Simulation summary

Zr6NbN7 (R-3m); AM05 (remark: doubtful: it includes the strain energy of another functional's geometry); formation energy: -1.95 eV/atom
Sn3GeSi2N8 (Pm), +2% biaxial strain parallel to (100), zero out-of-plane strain; GGA-PBE; avg. NN distance rNN: 1.871 Å; min. N–1NN distance: 1.746 Å; longest N–neighbour distance in the first coordination sphere: 2.097 Å
Al2PAs (P3m1), +2.4% shear deformation between [1-100] and [0001]; GW (G0W0 from LDA); theoretical energy gap: 2.18 eV
YVSe4 (P-6m2), on the lattice of BiVSe4; LDA (remark: doubtful); total DOS at the Fermi energy: 0.877 states/eV per atom
gallium aluminum phosphide GaAlP2 (P-4m2), +2.4% isotropic strain within the (110) plane; GFN1-xTB (tight binding); energy relative to the unstrained structure: 7.699 meV per atom; mean in-plane stress σ∥ (positive = tensile): 2.295 GPa
Mg6Sb3As (R-3m), at 2 GPa; GGA-PBEsol (remark: doubtful: the gap is so narrow that the bands may be crossed or inverted); theoretical energy gap: 0.13 eV
CdGeN2 (P3m1); LDA; electronic DOS in a window of about ±0.2 eV centered on the Fermi energy: 0.130 states/eV per atom
tantalum niobium nitride TaNb4N5 (C2/m); r²SCAN; formation energy: -1.17 eV/atom
Al2AsSb (R3m), +2% uniaxial strain along [11-20], other dimensions held; GGA-PBEsol; frequency of the lowest Γ-point optical mode (negative values denote imaginary frequencies): 56.96 cm^-1
Co5AgCu2 intermetallic (Pm), +1.6% biaxial strain parallel to (100), zero out-of-plane strain; GGA-PBE (remark: doubtful); energy relative to the unstrained structure: 6.599 meV per atom
HfSi7C8 (P3m1); PET-MAD-S 1.6 (machine-learned potential); formation energy: -0.26 eV/atom
InGa7Se4S4 (Cm); PBE+D3; hole eff. mass (directional harmonic avg.): 0.288 mₑ
beta-BaCu2S2, +1% [100] uniaxial strain; GGA-PBEsol; volume per atom: 18.4 A^3/atom; vs experiment: unstrained BaCu2S2 (Pnma): volume 19.67 Å³/atom (diffraction)
Li12Sc4SO11 (Amm2), in the unit cell of Li12Mn4SO11; r2SCAN+rVV10; theoretical direct gap Eg,dir: 0.390 eV
V2HfTa2C5 (Immm), +1.6% biaxial strain in the (010) plane; SCAN; theoretical energy gap: 0.00 eV
beta-silicon carbide, -3% isotropic strain within the (111) plane; PBE+D3; conduction-band effective mass: 0.29 mₑ; vs experiment: unstrained SiC (zincblende, F-43m): electron mass 0.31 m_e